First-principles data

| Compound | Space group | Functional | Result | experiment |
|---|---|---|---|---|
| ThRu3Si2 | P6/mmm | r²SCAN | average volume per atom 16 A^3/atom | - |
| gamma-TeO2 | P212121 | r²SCAN+rVV10 | theoretical lowest direct bandgap 3.82 eV | TeO2 (alpha-TeO2 (paratellurite), P41212): smallest direct gap = 3.79 eV (powder, diffuse reflectance spectroscopy) |